Simulation summary

ordered Ge0.25Si0.75 (P2/m, #10) by optB88-vdW → cell volume per atom 21 Å³ per atom
21R-SiC, +1.6% biaxial strain in the (10-10) plane by PBEsol → me* 0.45 m_0; vs observed: unstrained SiC (phase not stated): electron mass 0.6 m_e (mean value)
TiS (R-3m, #166) by PBE (remark: doubtful: it includes the strain energy of another functional's geometry) → formation energy per atom -1.4 eV per atom; vs observed: TiS (P63/mmc): formation enthalpy -269.8 kJ/mol (thermochemical tables of Kubaschewski et al.)
InCu3O2 (P2, #3), +1.2% biaxial strain in the (001) plane by LDA → calculated band gap 0.0 eV